Simulation summary

Compound; Space group; Case; measured; Theory; Volume per atom [Å³/atom]
HfPd2Te4Se2; P3m1, trigonal; -; -; PBE+D3(BJ); 24
half-Heusler NbCoSb; F-43m, cubic; biaxially strained by +0.8% in the (001) plane; -; PBEsol; 17
In3NAs2; P3m1, trigonal; -; -; SevenNet-l3i5 (machine-learned potential); 24
CsRbHfF6; P3m1; -; -; PET-MAD-S 1.6 (machine-learned potential); 18
BaSrHf2O6; P4/mmm; -1% uniaxial strain along [110]; -; RPBE; 15
CuGaCl4; Cmmm; at 6 GPa; CuGaCl4 (P-42c) at ambient pressure: volume = 24.90 Å³/atom (288 K, diffraction); rev-vdW-DF2; 19
LaLuAl2O6; R32; -; -; PET-OMAD-S (machine-learned potential); 11
Cd5Zn2O7; C2/m; -; -; PBEsol; 12
Pb2AsTaO6; P4/mmm, tetragonal; at p = 8 GPa; -; PBE; 13
In2AlAsSb2; P3m1; -; -; LDA; 30
cubic BaMnO3; -; -; BaMnO3 (P63/mmc): volume = 13.54 Å³/atom (diffraction); PET-OMat-S (machine-learned potential); 13
PbMgSe2; P3m1, trigonal; -; -; rVV10; 33
Cd2STe; P3m1; P3m1 order with 38% unlike pairs; -; Stillinger-Weber (force field); 29
wurtzite AlN; P63mc; -; volume = 10.43 Å³/atom (diffraction); PW91; 11
Y2Al3N5; R-3m, rhombohedral; -; -; PBEsol; 11
SnCdF4; R-3m, rhombohedral; -; -; PBE; 15